Relaxed structures from a DFT study of Ag on Hf's site in HfS2 (P-3m1)

They can include metastable forms and reference structures, such as a clean host or a free molecule. Learned potentials proposed many of the starting structures, and made any amorphous part.

A periodic cell (AgHf17S36, charge -3), relaxed in r2SCAN+rVV10:
54
Lattice="10.8913 0 0 5.4457 9.4321 0 0 0 11.7602" pbc="T T T"
Ag 10.892 0.025 0.016
Hf 9.126 3.066 0.018
Hf 12.658 3.071 0.028
Hf 8.991 9.429 0.01
Hf 10.907 6.292 0.054
S 7.257 2.09 1.449
S 5.444 5.231 1.431
S 9.069 5.247 1.397
S 12.731 5.247 1.408
S 10.903 8.397 1.409
S 3.645 2.098 1.45
S 10.888 2.291 1.549
S 7.384 8.307 1.503
S 14.431 8.325 1.483
S 7.258 4.191 4.449
S 5.449 7.338 4.447
S 9.075 7.337 4.448
S 12.712 7.345 4.446
S 9.073 1.049 4.45
S 1.817 1.052 4.45
S 5.45 1.057 4.453
S 3.633 4.19 4.451
S 10.896 4.188 4.45
Hf 0.001 0.001 5.88
Hf 3.632 0.005 5.87
Hf 7.261 -0.001 5.889
Hf 1.816 3.146 5.888
Hf 5.445 3.143 5.901
Hf 9.073 3.145 5.879
Hf 3.635 6.283 5.871
Hf 7.264 6.285 5.881
Hf 10.894 6.29 5.86
S 3.628 2.089 7.317
S 7.262 2.096 7.314
S 10.891 2.096 7.312
S 5.443 5.242 7.312
S 9.08 5.24 7.31
S 12.708 5.24 7.307
S 7.266 8.383 7.307
S 10.889 8.378 7.306
S 14.522 8.38 7.308
S 5.453 7.155 10.217
S 5.445 1.032 10.346
S 1.914 1.11 10.276
S 8.961 1.125 10.25
S 10.894 4.193 10.327
S 9.092 7.337 10.317
S 12.702 7.338 10.306
S 3.621 4.183 10.357
S 7.278 4.184 10.356
Hf 7.358 0.003 11.748
Hf 5.452 3.132 11.706
Hf 3.69 6.362 11.731
Hf 7.216 6.36 11.74

A periodic cell (AgHf17S36, charge -1), relaxed in r2SCAN+rVV10:
54
Lattice="10.8913 0 0 5.4457 9.4321 0 0 0 11.7602" pbc="T T T"
Ag 0.002 0.001 0
Hf 10.922 6.312 0.007
Hf 9.021 9.415 0.012
Hf 12.636 3.148 0.198
Hf 9.127 3.17 0.196
S 14.598 8.376 1.345
S 5.451 5.261 1.35
S 9.021 5.354 1.424
S 12.779 5.35 1.419
S 7.209 8.348 1.357
S 10.902 8.395 1.428
S 3.659 2.071 1.482
S 7.232 2.073 1.478
S 10.888 2.349 1.677
S 5.449 1.042 4.443
S 3.629 4.187 4.444
S 7.266 4.185 4.446
S 5.447 7.34 4.438
S 9.079 7.342 4.445
S 12.71 7.342 4.442
S 1.819 1.049 4.453
S 9.076 1.048 4.453
S 10.895 4.203 4.473
Hf 0.002 0 5.879
Hf 3.634 0.003 5.88
Hf 7.262 0.001 5.88
Hf 1.818 3.142 5.891
Hf 5.446 3.133 5.873
Hf 9.079 3.142 5.892
Hf 3.636 6.287 5.868
Hf 7.258 6.288 5.868
Hf 10.896 6.3 5.887
S 3.635 2.092 7.32
S 7.259 2.091 7.317
S 10.894 2.093 7.32
S 5.446 5.227 7.29
S 9.073 5.246 7.311
S 12.714 5.245 7.313
S 7.265 8.383 7.304
S 10.893 8.393 7.316
S 14.522 8.382 7.305
S 5.456 7.082 10.082
S 5.443 1.039 10.331
S 3.567 4.082 10.343
S 7.324 4.078 10.336
S 9.113 7.36 10.286
S 12.686 7.364 10.28
S 1.745 1.058 10.416
S 9.135 1.085 10.402
S 10.893 4.17 10.411
Hf 3.709 6.286 11.563
Hf 7.215 6.261 11.565
Hf 7.323 0.022 11.749
Hf 5.424 3.12 11.754

A periodic cell (AgHf17S36, charge -1, atomic moments summing to 1.4 μB), relaxed in r2SCAN+rVV10:
54
Lattice="10.8913 0 0 5.4457 9.4321 0 0 0 11.7602" pbc="T T T"
Ag 0.002 0.001 0.001
Hf 7.317 0.002 0.001
Hf 3.66 6.325 0.006
Hf 7.249 6.313 0.002
Hf 10.905 6.287 0.011
Hf 9.028 9.43 0
S 3.629 2.097 1.435
S 7.262 2.1 1.436
S 5.45 5.238 1.445
S 9.082 5.241 1.428
S 12.713 5.233 1.426
S 10.891 8.387 1.416
S 10.893 2.152 1.466
S 7.304 8.355 1.469
S 14.483 8.357 1.481
S 5.449 1.051 4.449
S 3.635 4.191 4.45
S 7.262 4.191 4.446
S 10.893 4.194 4.445
S 9.077 7.336 4.444
S 12.709 7.336 4.445
S 1.819 1.049 4.45
S 9.076 1.052 4.45
S 5.451 7.334 4.451
Hf 0.001 0 5.88
Hf 7.264 -0.001 5.88
Hf 1.815 3.145 5.879
Hf 5.45 3.145 5.884
Hf 9.077 3.148 5.88
Hf 3.634 6.288 5.88
Hf 7.265 6.284 5.88
Hf 10.893 6.289 5.875
Hf 9.079 9.43 5.88
S 3.633 2.096 7.312
S 7.265 2.095 7.314
S 10.891 2.098 7.309
S 5.448 5.24 7.314
S 9.081 5.242 7.313
S 12.706 5.242 7.31
S 7.264 8.38 7.308
S 10.894 8.381 7.311
S 14.522 8.383 7.311
S 5.453 1.044 10.344
S 1.859 1.075 10.283
S 9.039 1.079 10.291
S 3.631 4.201 10.336
S 7.263 4.193 10.334
S 10.894 4.195 10.313
S 5.452 7.281 10.296
S 9.084 7.333 10.324
S 12.713 7.336 10.325
Hf 5.439 3.145 11.749
Hf 9.097 3.121 11.759
Hf 12.683 3.11 11.755

A periodic cell (AgHf17S36, charge +1), relaxed in r2SCAN+rVV10:
54
Lattice="10.8913 0 0 5.4457 9.4321 0 0 0 11.7602" pbc="T T T"
Hf 7.27 0.011 0.013
Hf 9.077 3.167 0.025
Hf 12.696 3.151 0.025
Hf 3.649 6.272 0.01
Hf 7.269 6.262 0.012
Ag 5.453 9.43 0.021
Hf 9.072 9.421 0.025
Hf 5.439 3.126 0.064
S 12.7 5.246 1.443
S 10.896 8.374 1.441
S 14.585 8.411 1.437
S 3.615 2.084 1.458
S 7.277 2.093 1.461
S 10.89 2.105 1.459
S 5.45 5.239 1.463
S 9.098 5.249 1.452
S 7.229 8.393 1.45
S 10.891 4.186 4.438
S 9.059 7.346 4.447
S 12.716 7.345 4.44
S 1.814 1.048 4.458
S 9.073 1.047 4.455
S 5.444 1.063 4.468
S 3.636 4.19 4.469
S 7.25 4.191 4.467
S 5.445 7.339 4.465
Hf 3.626 0.004 5.895
Hf 7.261 0.005 5.89
Hf 10.888 0.004 5.894
Hf 5.444 3.149 5.916
Hf 9.076 3.147 5.883
Hf 12.704 3.145 5.889
Hf 7.255 6.289 5.902
Hf 10.889 6.288 5.864
Hf 14.519 6.292 5.896
S 3.618 2.095 7.344
S 7.272 2.092 7.338
S 10.886 2.101 7.322
S 9.084 5.247 7.315
S 12.695 5.248 7.316
S 5.44 5.25 7.345
S 7.259 8.39 7.329
S 10.889 8.374 7.314
S 14.516 8.389 7.328
S 3.646 4.184 10.349
S 7.246 4.178 10.343
S 10.895 4.184 10.332
S 5.457 7.332 10.341
S 9.065 7.339 10.336
S 12.73 7.344 10.34
S 1.77 1.019 10.355
S 5.452 1.05 10.353
S 9.122 1.031 10.352
Hf 10.905 6.3 11.726

A periodic cell (AgHf17S36, charge -2, atomic moments summing to 0.7 μB), relaxed in r2SCAN+rVV10:
54
Lattice="10.8913 0 0 5.4457 9.4321 0 0 0 11.7602" pbc="T T T"
Ag 0.002 0.001 0.002
Hf 10.912 6.301 0.039
Hf 8.997 9.421 0.014
Hf 9.129 3.115 0.099
Hf 12.645 3.104 0.102
S 5.449 5.247 1.399
S 9.049 5.292 1.415
S 12.752 5.291 1.417
S 7.304 8.324 1.442
S 14.504 8.346 1.426
S 10.902 8.396 1.42
S 3.649 2.087 1.464
S 7.244 2.085 1.458
S 10.89 2.316 1.61
S 5.448 1.046 4.448
S 3.631 4.189 4.448
S 7.266 4.188 4.448
S 5.448 7.339 4.442
S 9.08 7.339 4.445
S 12.709 7.34 4.444
S 1.818 1.049 4.452
S 9.078 1.05 4.452
S 10.895 4.197 4.462
Hf 0.002 0 5.879
Hf 3.632 0 5.878
Hf 7.265 0 5.88
Hf 1.817 3.144 5.888
Hf 5.448 3.139 5.883
Hf 9.078 3.143 5.887
Hf 3.635 6.288 5.87
Hf 7.261 6.288 5.871
Hf 10.895 6.296 5.876
S 3.635 2.092 7.315
S 7.26 2.093 7.314
S 10.894 2.094 7.315
S 5.447 5.235 7.298
S 9.076 5.244 7.309
S 12.711 5.244 7.31
S 7.263 8.382 7.305
S 10.894 8.388 7.311
S 14.523 8.382 7.307
S 5.453 7.117 10.152
S 5.443 1.035 10.341
S 1.838 1.087 10.338
S 9.039 1.109 10.32
S 3.593 4.142 10.346
S 7.295 4.142 10.347
S 9.101 7.347 10.304
S 12.695 7.347 10.296
S 10.895 4.186 10.362
Hf 7.347 0.011 11.748
Hf 5.434 3.131 11.722
Hf 3.698 6.33 11.66
Hf 7.215 6.319 11.663

A periodic cell (AgHf17S36, atomic moments summing to 0.7 μB), relaxed in r2SCAN+rVV10:
54
Lattice="10.8913 0 0 5.4457 9.4321 0 0 0 11.7602" pbc="T T T"
Hf 5.432 3.119 0.03
Ag 5.446 9.428 0.002
Hf 9.048 9.415 0.011
Hf 12.667 3.137 0.096
Hf 9.088 3.16 0.087
S 5.446 5.246 1.406
S 9.06 5.289 1.438
S 12.733 5.284 1.428
S 7.213 8.369 1.394
S 10.896 8.379 1.427
S 14.583 8.397 1.392
S 3.634 2.074 1.465
S 7.25 2.078 1.464
S 10.879 2.202 1.557
S 10.897 4.191 4.449
S 5.45 7.335 4.448
S 9.075 7.341 4.443
S 12.715 7.34 4.441
S 1.817 1.046 4.452
S 5.45 1.049 4.455
S 9.079 1.047 4.451
S 3.637 4.19 4.454
S 7.259 4.188 4.456
Hf 3.631 0.001 5.883
Hf 7.267 0 5.883
Hf 1.82 3.14 5.885
Hf 5.446 3.139 5.892
Hf 9.08 3.141 5.883
Hf 3.636 6.29 5.881
Hf 7.262 6.289 5.882
Hf 10.896 6.291 5.874
Hf 5.447 9.43 5.883
S 3.629 2.091 7.327
S 7.267 2.091 7.323
S 10.895 2.094 7.315
S 5.448 5.238 7.319
S 9.082 5.242 7.31
S 12.708 5.242 7.31
S 7.264 8.384 7.314
S 10.894 8.382 7.311
S 14.523 8.382 7.316
S 5.457 7.22 10.213
S 5.44 1.041 10.336
S 3.606 4.135 10.343
S 7.277 4.13 10.329
S 9.089 7.342 10.307
S 12.704 7.35 10.305
S 1.753 1.026 10.374
S 9.122 1.052 10.369
S 10.889 4.171 10.362
Hf 3.668 6.281 11.675
Hf 7.248 6.258 11.681
Hf 10.907 6.296 11.739
Hf 7.291 0.009 11.755

A periodic cell (AgHf17S36, charge -1), relaxed in r2SCAN+rVV10:
54
Lattice="10.8913 0 0 5.4457 9.4321 0 0 0 11.7602" pbc="T T T"
Ag 0.006 0.009 0.009
Hf 5.419 3.121 0.005
Hf 9.087 3.144 0.012
Hf 7.28 6.286 0.015
Hf 10.939 6.311 0.019
Hf 12.646 3.135 0.133
Hf 9.035 9.38 0.132
S 14.597 8.431 1.335
S 7.263 2.083 1.421
S 5.435 5.243 1.424
S 9.093 5.246 1.449
S 12.759 5.31 1.438
S 10.983 8.391 1.436
S 3.648 2.104 1.498
S 10.867 2.22 1.538
S 7.363 8.3 1.54
S 1.816 1.048 4.465
S 5.446 1.049 4.458
S 9.076 1.049 4.457
S 3.63 4.191 4.461
S 7.26 4.189 4.458
S 10.893 4.194 4.467
S 5.448 7.337 4.46
S 9.079 7.336 4.468
S 12.712 7.34 4.457
Hf 3.633 0.002 5.895
Hf 7.262 0.005 5.89
Hf 10.89 0.001 5.892
Hf 1.815 3.143 5.896
Hf 5.444 3.141 5.893
Hf 9.074 3.141 5.892
Hf 3.635 6.287 5.891
Hf 7.26 6.285 5.894
Hf 10.897 6.29 5.894
S 3.629 2.095 7.332
S 7.257 2.097 7.323
S 10.891 2.097 7.325
S 5.443 5.233 7.323
S 9.078 5.239 7.326
S 12.711 5.24 7.325
S 7.262 8.384 7.322
S 10.896 8.386 7.325
S 14.52 8.383 7.32
S 8.998 1.143 10.244
S 5.375 1.047 10.342
S 3.598 4.134 10.348
S 7.266 4.195 10.338
S 5.494 7.224 10.251
S 12.705 7.334 10.281
S 1.761 1.015 10.449
S 10.921 4.195 10.358
S 9.095 7.355 10.358
Hf 7.318 0.05 11.645
Hf 3.718 6.313 11.651

A periodic cell (AgHf17S36, charge -3), relaxed in r2SCAN+rVV10:
54
Lattice="10.8913 0 0 5.4457 9.4321 0 0 0 11.7602" pbc="T T T"
Hf 9.132 3.047 0.012
Hf 1.773 3.052 0.015
Hf 10.903 6.27 0.046
Ag 10.928 0.183 0.054
S 3.649 2.076 1.435
S 7.268 2.076 1.442
S 5.46 5.216 1.418
S 9.067 5.241 1.391
S 12.743 5.241 1.394
S 10.907 8.385 1.397
S 7.371 8.305 1.476
S 14.457 8.318 1.468
S 10.901 2.332 1.58
S 1.837 1.039 4.446
S 9.096 1.036 4.446
S 3.654 4.178 4.447
S 7.279 4.179 4.447
S 5.468 7.327 4.441
S 9.094 7.325 4.44
S 12.734 7.335 4.438
S 5.471 1.043 4.451
S 10.915 4.178 4.452
Hf 1.836 3.133 5.885
Hf 5.464 3.13 5.9
Hf 9.093 3.13 5.877
Hf 3.655 6.271 5.864
Hf 7.283 6.276 5.876
Hf 10.915 6.282 5.858
Hf 5.466 9.419 5.878
Hf 9.098 9.423 5.866
Hf 12.729 9.419 5.885
S 3.648 2.074 7.313
S 7.281 2.083 7.312
S 10.912 2.083 7.309
S 5.464 5.231 7.308
S 9.099 5.23 7.305
S 12.727 5.231 7.303
S 7.285 8.372 7.305
S 10.91 8.37 7.304
S 14.543 8.367 7.304
S 1.938 1.113 10.244
S 8.98 1.112 10.246
S 5.465 7.161 10.218
S 5.46 1.017 10.338
S 3.632 4.173 10.348
S 7.289 4.17 10.347
S 10.902 4.175 10.317
S 9.105 7.321 10.297
S 12.702 7.322 10.3
Hf 5.457 3.119 11.697
Hf 7.22 6.347 11.718
Hf 3.699 6.352 11.717
Hf 8.995 9.406 11.748
Hf 12.813 9.412 11.749

A periodic cell (AgHf17S36, charge -3), relaxed in r2SCAN+rVV10 with forces of up to 0.22 eV/Å left:
54
Lattice="10.8913 0 0 5.4457 9.4321 0 0 0 11.7602" pbc="T T T"
Hf 1.779 3.056 0.023
Hf 9.136 3.063 0.024
Hf 7.221 6.376 0.008
Hf 8.997 9.415 0.022
Hf 12.828 9.421 0.021
Ag 10.752 0.314 0.051
Hf 10.914 6.283 0.081
S 12.748 5.246 1.423
S 9.073 5.252 1.419
S 10.91 8.4 1.425
S 3.651 2.095 1.458
S 7.276 2.09 1.463
S 5.46 5.234 1.462
S 7.361 8.335 1.496
S 14.441 8.319 1.519
S 10.908 2.347 1.605
S 9.08 1.05 4.476
S 1.821 1.054 4.471
S 5.454 1.056 4.476
S 3.639 4.199 4.472
S 7.26 4.197 4.475
S 10.9 4.196 4.475
S 5.451 7.34 4.465
S 9.082 7.341 4.466
S 12.714 7.348 4.463
Hf 3.637 0.006 5.895
Hf 1.821 3.15 5.908
Hf 5.447 3.144 5.925
Hf 9.078 3.148 5.903
Hf 3.637 6.292 5.89
Hf 7.268 6.295 5.9
Hf 10.901 6.298 5.881
Hf 5.454 9.431 5.901
Hf 12.711 9.43 5.91
S 3.628 2.09 7.339
S 7.266 2.097 7.334
S 10.897 2.097 7.331
S 5.446 5.249 7.33
S 12.711 5.247 7.327
S 9.085 5.25 7.328
S 7.272 8.389 7.332
S 10.892 8.384 7.331
S 14.527 8.385 7.331
S 8.918 1.156 10.219
S 1.94 1.117 10.275
S 10.904 4.188 10.338
S 5.463 7.216 10.278
S 9.111 7.324 10.332
S 12.717 7.331 10.331
S 5.458 1.036 10.381
S 3.632 4.198 10.373
S 7.288 4.203 10.375
Hf 5.461 3.148 11.722
Hf 3.707 6.364 11.755

A periodic cell (AgHf35S72, charge -3), relaxed in r2SCAN+rVV10:
108
Lattice="10.8913 -6.2881 -5.8801 0 12.5762 -5.8801 10.8913 6.2881 5.8801" pbc="T T T"
S 10.893 -2.087 -7.325
S 9.081 1.053 -7.314
S 12.707 1.053 -7.314
S 7.262 4.19 -7.311
S 10.894 4.189 -7.316
S 14.525 4.191 -7.311
S 5.454 7.335 -7.314
S 9.077 7.337 -7.316
S 12.71 7.336 -7.316
S 16.334 7.335 -7.314
S 3.641 10.474 -7.325
S 7.267 10.474 -7.313
S 10.894 10.481 -7.31
S 14.521 10.474 -7.314
S 18.147 10.474 -7.327
Ag 10.889 -6.257 -5.864
Hf 9.134 -3.242 -5.88
Hf 7.282 -0.033 -5.88
Hf 10.894 -0.032 -5.865
Hf 5.448 3.143 -5.88
Hf 9.075 3.134 -5.882
Hf 12.713 3.134 -5.882
Hf 3.615 6.319 -5.88
Hf 7.254 6.289 -5.883
Hf 10.894 6.287 -5.897
Hf 14.534 6.289 -5.883
Hf 5.421 9.447 -5.865
Hf 9.072 9.439 -5.882
Hf 12.716 9.439 -5.882
Hf 16.368 9.448 -5.866
Hf 1.761 9.527 -5.881
Hf 3.519 12.574 -5.879
Hf 10.894 12.575 -5.879
S 9.068 -1.021 -4.452
S 12.719 -1.021 -4.451
S 7.262 2.104 -4.452
S 10.894 2.105 -4.45
S 14.526 2.103 -4.452
S 5.455 5.234 -4.452
S 9.083 5.242 -4.456
S 12.705 5.242 -4.456
S 16.333 5.235 -4.453
S 3.651 8.361 -4.451
S 10.894 8.378 -4.456
S 14.518 8.379 -4.45
S 18.137 8.362 -4.452
S 5.476 11.523 -4.451
S 9.085 11.524 -4.451
S 12.703 11.524 -4.452
S 16.313 11.523 -4.452
S 10.893 -4.001 -4.36
S 7.271 8.378 -4.45
S 1.971 11.436 -4.371
S 19.816 11.437 -4.372
S 1.972 1.136 -1.509
S 19.812 1.139 -1.514
S 10.895 16.592 -1.508
S 9.085 1.05 -1.427
S 12.702 1.05 -1.428
S 5.475 1.05 -1.428
S 16.312 1.051 -1.429
S 3.65 4.212 -1.427
S 7.27 4.194 -1.429
S 10.893 4.195 -1.424
S 14.516 4.195 -1.43
S 18.136 4.213 -1.428
S 5.455 7.339 -1.428
S 9.082 7.332 -1.424
S 12.705 7.332 -1.424
S 16.332 7.34 -1.428
S 7.262 10.471 -1.429
S 10.894 10.469 -1.431
S 14.525 10.471 -1.428
S 9.068 13.596 -1.43
S 12.72 13.596 -1.429
Hf 7.225 -0.001 0
Hf 14.562 -0.001 0
Hf 18.269 -0.002 -0.001
Hf 1.76 3.045 0.001
Hf 5.42 3.125 -0.014
Hf 9.072 3.135 0.003
Hf 12.715 3.135 0.002
Hf 16.366 3.126 -0.015
Hf 3.614 6.254 0
Hf 7.253 6.285 0.003
Hf 10.893 6.287 0.017
Hf 14.534 6.285 0.003
Hf 5.448 9.431 0
Hf 9.075 9.44 0.002
Hf 12.712 9.44 0.002
Hf 7.282 12.608 0
Hf 10.894 12.605 -0.016
Hf 9.137 15.816 -0.002
S 3.639 2.099 1.446
S 7.266 2.099 1.434
S 10.894 2.094 1.432
S 14.521 2.1 1.434
S 18.147 2.099 1.445
S 5.454 5.239 1.434
S 9.077 5.238 1.436
S 12.71 5.238 1.436
S 16.334 5.239 1.433
S 7.262 8.383 1.431
S 10.893 8.385 1.435
S 14.525 8.383 1.431
S 9.081 11.521 1.433
S 12.707 11.521 1.433
S 10.893 14.659 1.445

A periodic cell (AgHf35S72, charge -1), relaxed in r2SCAN+rVV10:
108
Lattice="10.8913 -6.2881 -5.8801 0 12.5762 -5.8801 10.8913 6.2881 5.8801" pbc="T T T"
S 3.641 10.501 -7.352
S 18.143 10.5 -7.356
S 9.085 1.06 -7.324
S 12.699 1.059 -7.32
S 7.26 4.205 -7.318
S 10.89 4.206 -7.312
S 14.524 4.204 -7.317
S 5.439 7.331 -7.309
S 9.071 7.344 -7.3
S 12.715 7.345 -7.3
S 16.344 7.333 -7.307
S 7.255 10.479 -7.304
S 10.892 10.483 -7.293
S 14.528 10.477 -7.307
S 10.893 -2.099 -7.239
Hf 10.89 0.022 -5.868
Hf 5.448 3.145 -5.879
Hf 9.071 3.151 -5.886
Hf 12.711 3.154 -5.885
Hf 3.627 6.295 -5.858
Hf 7.252 6.298 -5.873
Hf 10.893 6.299 -5.877
Hf 14.532 6.299 -5.872
Hf 18.157 6.296 -5.858
Hf 5.411 9.435 -5.881
Hf 9.07 9.442 -5.865
Hf 12.716 9.444 -5.866
Hf 16.374 9.44 -5.881
Hf 3.545 12.576 -5.877
Hf 14.555 12.573 -5.879
Hf 9.149 -3.139 -5.707
Hf 12.634 -3.142 -5.706
S 7.261 2.106 -4.454
S 14.522 2.106 -4.457
S 3.577 8.405 -4.488
S 18.205 8.406 -4.489
S 1.747 11.507 -4.504
S 5.42 11.525 -4.455
S 16.365 11.526 -4.453
S 20.039 11.509 -4.507
S 9.058 -0.959 -4.409
S 12.724 -0.957 -4.411
S 10.891 2.126 -4.445
S 5.449 5.234 -4.437
S 9.074 5.247 -4.448
S 12.71 5.248 -4.446
S 16.335 5.233 -4.437
S 7.247 8.393 -4.445
S 10.893 8.39 -4.438
S 14.539 8.394 -4.446
S 9.067 11.538 -4.446
S 12.716 11.538 -4.445
S 10.892 -3.939 -4.217
S 10.892 16.516 -1.661
S 9.059 13.534 -1.468
S 12.726 13.535 -1.469
S 9.067 1.039 -1.434
S 12.718 1.039 -1.432
S 16.363 1.049 -1.425
S 1.745 1.068 -1.371
S 5.419 1.05 -1.425
S 20.037 1.07 -1.373
S 3.579 4.17 -1.39
S 7.245 4.182 -1.434
S 10.891 4.186 -1.441
S 14.538 4.184 -1.435
S 18.206 4.173 -1.389
S 5.449 7.343 -1.442
S 9.075 7.329 -1.432
S 12.707 7.329 -1.435
S 16.334 7.343 -1.439
S 7.262 10.471 -1.422
S 10.893 10.45 -1.435
S 14.523 10.47 -1.422
Hf 9.149 15.719 -0.172
Hf 12.635 15.717 -0.171
Ag 0.001 0.001 0.002
Hf 7.229 0.002 0.001
Hf 10.892 0 0.001
Hf 18.239 -0.001 -0.002
Hf 5.41 3.138 0.002
Hf 9.068 3.133 -0.014
Hf 12.715 3.135 -0.014
Hf 16.371 3.139 0.001
Hf 3.627 6.281 -0.021
Hf 7.252 6.277 -0.007
Hf 10.893 6.277 -0.002
Hf 14.526 6.278 -0.007
Hf 18.161 6.284 -0.021
Hf 5.446 9.432 0
Hf 9.073 9.423 0.006
Hf 12.711 9.421 0.006
Hf 10.892 12.554 -0.012
S 7.255 2.099 1.428
S 10.893 2.094 1.414
S 14.528 2.097 1.426
S 5.44 5.244 1.428
S 9.07 5.232 1.421
S 12.712 5.232 1.423
S 16.344 5.247 1.425
S 7.259 8.372 1.438
S 10.892 8.369 1.433
S 14.526 8.372 1.439
S 9.084 11.518 1.441
S 12.701 11.515 1.441
S 10.891 14.676 1.36
S 3.641 2.076 1.476
S 18.143 2.075 1.472

A periodic cell (AgHf35S72, charge +1), relaxed in r2SCAN+rVV10:
108
Lattice="10.8913 -6.2881 -5.8801 0 12.5762 -5.8801 10.8913 6.2881 5.8801" pbc="T T T"
S 10.894 -2.1 -7.307
S 9.076 1.048 -7.312
S 12.715 1.048 -7.311
S 7.268 4.192 -7.316
S 10.895 4.19 -7.301
S 14.523 4.194 -7.314
S 5.448 7.331 -7.313
S 9.078 7.333 -7.303
S 12.711 7.333 -7.302
S 16.343 7.33 -7.313
S 3.633 10.48 -7.312
S 7.265 10.481 -7.312
S 10.896 10.473 -7.314
S 14.526 10.481 -7.313
S 18.154 10.479 -7.314
Hf 9.068 -3.126 -5.872
Hf 12.722 -3.124 -5.871
Hf 7.261 0.005 -5.878
Hf 10.895 0.008 -5.891
Hf 5.451 3.142 -5.877
Hf 9.081 3.145 -5.871
Hf 12.709 3.145 -5.87
Hf 3.64 6.279 -5.877
Hf 7.267 6.287 -5.873
Hf 10.895 6.287 -5.866
Hf 14.524 6.29 -5.871
Hf 5.454 9.426 -5.891
Hf 9.079 9.427 -5.873
Hf 12.713 9.427 -5.872
Hf 16.335 9.426 -5.891
Ag 0.004 12.574 -5.879
Hf 3.656 12.575 -5.877
Hf 7.264 12.574 -5.877
Hf 10.895 12.574 -5.877
Hf 14.528 12.573 -5.878
Hf 18.135 12.573 -5.879
S 10.895 -4.228 -4.454
S 1.777 11.548 -4.466
S 20.013 11.548 -4.467
S 9.088 -1.054 -4.439
S 12.702 -1.051 -4.437
S 7.262 2.092 -4.442
S 10.895 2.093 -4.441
S 14.529 2.09 -4.442
S 5.446 5.236 -4.441
S 9.075 5.237 -4.436
S 12.714 5.238 -4.437
S 16.346 5.237 -4.442
S 3.631 8.393 -4.441
S 7.26 8.384 -4.443
S 10.895 8.387 -4.438
S 14.53 8.385 -4.44
S 18.158 8.394 -4.44
S 5.438 11.518 -4.436
S 9.076 11.53 -4.444
S 12.716 11.53 -4.445
S 16.354 11.518 -4.437
S 1.778 1.024 -1.408
S 9.075 1.042 -1.43
S 12.716 1.04 -1.43
S 20.013 1.024 -1.41
S 5.438 1.054 -1.438
S 16.354 1.053 -1.439
S 3.635 4.179 -1.435
S 7.26 4.186 -1.434
S 10.894 4.184 -1.437
S 14.531 4.186 -1.432
S 18.159 4.18 -1.434
S 5.446 7.334 -1.432
S 9.076 7.333 -1.438
S 12.715 7.334 -1.438
S 16.345 7.336 -1.433
S 7.262 10.481 -1.432
S 10.895 10.479 -1.432
S 14.529 10.479 -1.433
S 9.089 13.625 -1.438
S 12.703 13.624 -1.437
S 10.895 16.8 -1.422
Hf 5.456 3.145 0.016
Hf 9.077 3.145 -0.002
Hf 12.711 3.144 -0.003
Hf 16.337 3.145 0.016
Hf 3.639 6.29 0.002
Hf 7.267 6.281 -0.002
Hf 10.895 6.284 -0.009
Hf 14.524 6.283 -0.003
Hf 5.45 9.429 0.003
Hf 9.081 9.425 -0.003
Hf 12.709 9.426 -0.003
Hf 7.261 12.569 0.003
Hf 10.896 12.565 0.016
Hf 9.068 15.697 -0.003
Hf 12.72 15.696 -0.002
S 3.636 2.093 1.439
S 7.265 2.09 1.439
S 10.894 2.099 1.439
S 14.526 2.09 1.437
S 18.157 2.09 1.439
S 5.448 5.24 1.438
S 9.08 5.238 1.429
S 12.712 5.238 1.428
S 16.343 5.241 1.437
S 7.268 8.377 1.44
S 10.896 8.381 1.427
S 14.524 8.379 1.44
S 9.077 11.524 1.436
S 12.714 11.524 1.436
S 10.894 14.672 1.433
